ilmenite-type ZnSnO3 [R-3] was studied in r2SCAN+rVV10, where its average volume per atom equals 11 Å³ per atom. tungsten diphosphide (WP2) [Cmce] was studied in rev-vdW-DF2, where its average volume per atom equals 15 Å³ per atom. Experiment gives WP2 (Cmc21) a volume of 14.64 Å³/atom (diffraction). Within r2SCAN+rVV10, CsTlBr3 [Fm-3m] is found to have an average volume per atom of 39 Å³ per atom. SrMoO4 [P21/c] was studied in r2SCAN+U, where its average volume per atom equals 13 Å³ per atom. As measured, SrMoO4 (I41/a) has a volume of 14.55 Å³/atom (diffraction). Within r²SCAN, indium(III) bromide (InBr3) [P-3] is found to have an average volume per atom of 32 Å³ per atom. Measurements on InBr3 (C2/m) find a volume of 30.33 Å³/atom (diffraction). rocksalt indium nitride [Fm-3m] was studied in r²SCAN, where its average volume per atom equals 13 Å³ per atom. Experimentally, InN (P63mc) has a volume of 15.39 Å³/atom (diffraction). Within r²SCAN, Ca6FeN5 [Pnma] is found to have an average volume per atom of 17 Å³ per atom. Te4S [P3221] was studied in r2SCAN+rVV10, where its average volume per atom equals 32 Å³ per atom. Within r²SCAN, KAg3Au2 [P6/mmm] is found to have an average volume per atom of 22 Å³ per atom. Ag5CdSi [P4/mmm] was studied in r²SCAN, where its average volume per atom equals 18 Å³ per atom. InPS4 [I-4] was studied in r2SCAN+rVV10, where its average volume per atom equals 24 Å³ per atom. Experimentally, InPS4 (I-4) has a volume of 23.87 Å³/atom (diffraction). Ba5Pd4Cu4 [Pmma] was studied in r2SCAN+rVV10, where its average volume per atom equals 26 Å³ per atom. Within r²SCAN, CsK8Br [R-3m] is found to have an average volume per atom of 72 Å³ per atom. Within r²SCAN, MnPd7 [P-6m2] is found to have an average volume per atom of 15 Å³ per atom. ScIn3Ti2Se10 [C2/m] was studied in r2SCAN+rVV10, where its average volume per atom equals 24 Å³ per atom. Within r2SCAN+rVV10, half-Heusler FeTiTe is found to have an average volume per atom of 16 Å³ per atom. Within r2SCAN+U, PtVO4 [P21/m] is found to have an average volume per atom of 11 Å³ per atom. Ti4C2N [Cmmm] was studied in r²SCAN, where its average volume per atom equals 11 Å³ per atom. gold (Au) [I-43d] was studied in r²SCAN, where its average volume per atom equals 18 Å³ per atom. Measurements on Au (Fm-3m) find a volume of 16.96 Å³/atom (diffraction). Within r²SCAN, SrLaCeN3 [P3m1] is found to have an average volume per atom of 18 Å³ per atom. Hf4ZrN6 [Cmcm] was studied in r²SCAN, where its average volume per atom equals 12 Å³ per atom. Within r2SCANh, α-hafnium tungstate is found to have an average volume per atom of 17 Å³ per atom. PbMg4GeV2O12 [I-42d] was studied in r²SCAN, where its average volume per atom equals 12 Å³ per atom. Within r2SCAN+rVV10, NaInSe2 [R-3m] is found to have an average volume per atom of 24 Å³ per atom. In experiments on NaInSe2 (R-3m), the volume is 23.79 Å³/atom (diffraction).